Computed values

Compound  Space group  Case  Method  Remark  Result  experiment
ilmenite-type zinc tin trioxide  -  -  r2SCAN meta-GGA  -  atomic volume 11 Å^3/atom  -
rhombohedral W-Mo compound WMo  R3̄m, No. 166  -  DFT (PBE)  doubtful: the k-mesh, or the interpolation on it, may be too coarse  DOS within ~0.2 eV of EF 0.791 states/eV per atom; mean Fermi velocity ⟨vF⟩ 6.549 10⁵ m/s  -
monoclinic In₃AlGaP₅ (indium aluminum gallium phosphide)  Cm, No. 8  -  DFT (PBEsol)  -  mean P-site bond distance (CN = 4) 2.472 Å  -
trigonal Sn₃SiC₂  P3m1, No. 156  -  rVV10  -  lattice parameter a 3.312 Å; c-axis lattice parameter 12.47 Å; density 5.722 g/cm3; average nearest-neighbor distance 2.156 Å; minimum first-shell distance around Si 2.054 Å; longest center-to-vertex distance in the Si coordination polyhedron 2.054 Å  -
TaVO5  P2/m  -  r2SCAN meta-GGA  -  atomic volume 11 Å^3/atom  TaVO5 (Pnma): volume = 16.19 Å³/atom (diffraction)
hexagonal zinc germanium dinitride (ZnGeN₂)  P6̄m2, No. 187  constrained to the ZnSiN₂ lattice  r2SCAN meta-GGA  -  DOS within ~0.2 eV of EF 0.263 states/eV per atom; mean Fermi velocity ⟨vF⟩ 4.404 10⁵ m/s  -
rhombohedral cobalt metastannate (CoSnO₃)  R3̄, No. 148  -  rev-vdW-DF2  not the ground state  atomic volume 11 Å^3/atom  -
tetragonal BaCaW₂O₈ (barium calcium tungsten oxide)  I4̄, No. 82  P = 5 GPa  PBE0@PBE  -  calculated electronic band gap 6.8 eV  -
Pd  Fm-3m  -  DFT (PBEsol)  -  DOS within ~0.2 eV of EF 2.117 states/eV per atom; mean Fermi velocity ⟨vF⟩ 2.959 10⁵ m/s; shear modulus (VRH average) 53.11 GPa; VRH Young's modulus 146.6 GPa; C11 245.4 GPa; C12 184.1 GPa  shear modulus = 43 GPa (polycrystal, 298 K, coarse-grained, ultrasonic), Young's modulus = 124 GPa (in tension), C11 = 227 GPa (cubic, single crystal, 298 K, adiabatic), C12 = 171 GPa (fcc, single crystal)
monoclinic diniobium pentoxide (Nb₂O₅)  P2/m, No. 10  -2% axial strain in the [010] direction  DFT (PBE)  -  atomic volume 14 Å^3/atom  unstrained Nb2O5 (C2/c): volume = 11.91 Å³/atom (diffraction)
rhombohedral B₆N₅P  R3, No. 146  -  GFN1-xTB (tight binding)  without LO-TO splitting  ω_max(Γ) 1098 cm-1  -
trigonal Sn₃TiS₂Se₆  P3̄m1, No. 164  -  PBE+D3(BJ)  -  heat of formation -0.6 eV/atom  -
rhombohedral copper antimony disulphide (CuSbS₂)  R3m, No. 160  -  AM05  -  DOS within ~0.2 eV of EF 0.555 states/eV per atom; mean Fermi velocity ⟨vF⟩ 4.355 10⁵ m/s  -
tetragonal TiSi₂C₃  I4̄m2, No. 119  under biaxial strain of -1% in the (001) plane  GW (G0W0 from PBE)  -  calculated Eg (direct) 1.326 eV  -
orthorhombic gallium orthovanadate (GaVO₄)  Cmmm, No. 65  -  vdW-DF-C09  -  directionally averaged hole effective mass (harmonic mean) 1.767 m_0  -
cubic lithium tetrathioantimonate (Li₃SbS₄)  P4̄3m, No. 215  -  r2SCAN meta-GGA  -  calculated Eg (direct) 3.208 eV  -